Compound	Symmetry	Case	Theory	Remark	Result	experimental value
rhombohedral CuCdSn2O6	R3, rhombohedral	-	GGA-PBEsol	doubtful: the run may have ended in a false, metastable or unconverged electronic or spin state	magnetic moment per atom 0.00 μB per atom	-
cubic ordered Ba0.5Sr0.5Hf0.5Ti0.5O3	F-43m, cubic	-1.6% biaxial strain in the (001) plane	LDA+U	-	computed energy band gap 2.71 eV	-
rock salt BaS	-	-	GGA-PBEsol	-	lattice parameter a 6.343 Å; D_calc 4.410 g/cm^3; average nearest-neighbor distance 3.171 Å; shortest S–neighbor distance in the first coordination shell 3.171 Å; largest S–ligand distance in the first coordination shell 3.171 Å	a = 6.384 Å, density = 4.25 g/cm³ (given as specific gravity)
rhombohedral ordered In0.5Ga1.5O3	R3, rhombohedral	+2.4% uniaxial strain along [0001]	HSE06@PBE	-	computed E_g (direct) 3.381 eV	In0.5Ga1.5O3 (alloy, monoclinic beta-Ga2O3 type (dominant), C2/m): band gap = 4.55 eV (film)
cubic Fe3Al	Fm-3m, cubic	-	GGA-PBE	-	density of states N(E) averaged over approximately E_F ± 0.2 eV 0.889 states/eV per atom; mean magnitude of the group velocity on the Fermi surface 2.598 10⁵ m/s; spin polarisation near the Fermi level -51.70 %; maximum spin magnetic moment on a single atom 2.453 μ_B	ordered moment = 2.14 μB (for Fe, Fe I site)
Sr2HfSnN4	C2/m	-	SevenNet-l3i5 (machine-learned potential)	-	E_form -0.85 eV atom⁻¹	-
rhombohedral Li2RhPtGa4	R-3m, rhombohedral	+2% biaxial strain in the (0001) plane	GGA-PBE	-	computed energy band gap 0.00 eV	-
CuAu-I-type MnPt	-	+3% biaxial strain in the (001) plane, other dimensions held	GGA-PBE	doubtful: the run may have ended in a false, metastable or unconverged electronic or spin state	density of states N(E) averaged over approximately E_F ± 0.4 eV 0.425 states/eV per atom; maximum spin magnetic moment on a single atom 4.230 μ_B; energy difference ΔE with respect to the unstrained lattice 25.32 meV per atom; mean biaxial stress (tension positive) 8.396 GPa	unstrained MnPt (P4/mmm): ordered moment = 4.3 μB (for Mn, atomically ordered)